According to RPBE, D022 vanadium trialuminide has a V/N of 15 Å3/atom.
When AlTi4N3 (P63/mmc) is measured, the volume is 11.33 Å³/atom (diffraction). According to PBEsol, at 300 K with vibrations, on the crystal relaxed again in that, aluminum titanium nitride (AlTi$_{4}$N$_{3}$) (P6$_{3}$/mmc, #194) has a V/N of 11 Å3/atom.